## β-GaN, pressure: 12 GPa
PET-OMat-S (machine-learned potential) results
V/N: 11.0 Å³ per atom
experiment: GaN (P63mc) at ambient pressure: volume = 11.52 Å³/atom (diffraction)

## Ag₂AuF₆K₃ (#12)
r2SCAN+D3(BJ)-ATM results
V/N: 20.5 Å³ per atom

## AcScTeO6 (P312), +1% uniaxial strain along [0001]
GGA-PBEsol results
V/N: 14.7 Å³ per atom

## AsCa₂ClMg₂S₂ (#44)
GGA-PBEsol results
V/N: 21.3 Å³ per atom

## AuBr₃Cs₃Rb (#38)
PET-OMat-S (machine-learned potential) results
V/N: 49.1 Å³ per atom

## Hf₃S₆Se₄Zr₂ (#156)
HSE06+D3(BJ) results
V/N: 22.3 Å³ per atom

## rock-salt PbSe (Fm-3m), -2.4% biaxial strain in the (110) plane
GGA-PBEsol results
V/N: 27.6 Å³ per atom
experiment: unstrained PbSe (Fm-3m): volume = 28.45 Å³/atom (120 K, diffraction)

## Al₃Hf₂W (#166), uniaxial [0001] strain of +1.5%
SG4 results
V/N: 17.4 Å³ per atom

## SeSnTe₃Zr (#156)
r2SCAN+rVV10 results
V/N: 30.1 Å³ per atom

## Gd₂InLa (#123)
r²SCAN results
remark: not the ground state
V/N: 31.4 Å³ per atom

## C₂NaO₂ (#12)
OFR2 results
V/N: 12.6 Å³ per atom

## WPt5 (P-62m), at 4.5 GPa
GGA-PBEsol results
V/N: 14.8 Å³ per atom